{"formula": "rhombohedral Ba₄ZrSe₆", "sg": "R3̄c, No. 167", "xc": "r²SCAN+rVV10", "square root of the per-axis mean-square displacement (MSD) of Ba at 298 K [Å]": 0.109, "square root of the per-axis mean-square displacement (MSD) of Zr at 298 K [Å]": 0.092, "square root of the per-axis mean-square displacement (MSD) of Se at 298 K [Å]": 0.103}
{"formula": "triclinic CdC₂O₂N₂H₆I₂", "sg": "P1̄, No. 2", "case": "holes", "xc": "HSE06 + spin-orbit coupling", "Seebeck coefficient at 300 K and a carrier concentration of 1e+18 cm⁻³ [uV/K]": 643, "Seebeck coefficient at 300 K and a carrier concentration of 1e+19 cm⁻³ [uV/K]": 445, "Seebeck coefficient at 300 K and a carrier concentration of 1e+20 cm⁻³ [uV/K]": 246, "Seebeck coefficient at 300 K and a carrier concentration of 1e+21 cm⁻³ [uV/K]": 40}
{"formula": "NaPr2RuO6", "sg": "P21/c", "observed": "volume 12.89 Å³/atom (diffraction)", "xc": "r2SCAN", "average volume per atom [Å^3/atom]": 13.1}
{"formula": "trigonal PtSeS", "sg": "P3m1, No. 156", "case": "at a temperature of 300 K", "xc": "r²SCAN+rVV10", "50% thermal conductivity accumulation frequency [cm-1]": 76, "90% thermal conductivity accumulation frequency [cm-1]": 121}
{"formula": "orthorhombic strontium metasilicate (SrSiO₃)", "sg": "Pna2₁, No. 33", "case": "at a temperature of 600 K", "xc": "r2SCAN", "lattice thermal conductivity [W/m-K]": 2.0, "kL (no isotope scattering) [W/m-K]": 2.0, "κ_lat (grain size 100 nm) [W/m-K]": 1.7, "phonon thermal diffusivity [mm²/s]": 0.94, "ρc_v [MJ/(m³ K)]": 2.14, "heat-capacity-weighted relative anharmonic linewidth (% of phonon frequency)": 5.3}
{"formula": "MgZn2-type ThTc₂", "observed": "superconducting temperature 5.3 K (C-14)", "xc": "PBEsol + spin-orbit coupling", "λe-ph": 0.66, "Σλ_ν/λ for the three lowest phonon branches (ν = 1–3) [%]": 23, "superconducting critical temperature Tc [K]": 2.3, "anisotropic superconducting transition temperature [K]": 2.3, "McMillan Tc [K]": 2.7, "superconducting transition temperature from the Allen–Dynes formula [K]": 2.7}
{"formula": "rhombohedral AgBiIn₄S₈", "sg": "R3m, No. 160", "xc": "r²SCAN + spin-orbit coupling", "remark": "The undoped crystal's own electrons and holes change the coefficient by 10 μV/K or more up to 10¹⁸ per cm³ at 300 K, up to 10¹⁹ at 600 K and up to 10²⁰ at 900 K, and the second set's often at heavier doping and lower temperature too. Those values, of which some even have their sign reversed, hang on the gap, and on giving electrons and holes the same relaxation time. r2SCAN usually makes a gap too narrow. HSE06 gives these bands a gap of 0.66 eV", "intrinsic S at T = 300 K (DOS scattering model) [uV/K]": -518, "intrinsic S at T = 600 K (DOS scattering model) [uV/K]": -261, "intrinsic S at T = 900 K (DOS scattering model) [uV/K]": -184}
{"formula": "monoclinic BaSiS₃", "sg": "C2/c, No. 15", "xc": "HSE06", "electronic part of the relative permittivity (εel)": 3.89, "real part of the refractive index": 1.97, "optical anisotropy Δn": 0.099, "reflectivity below the band gap": 0.107, "electronic polarizability [Å³ per formula unit]": 17.1}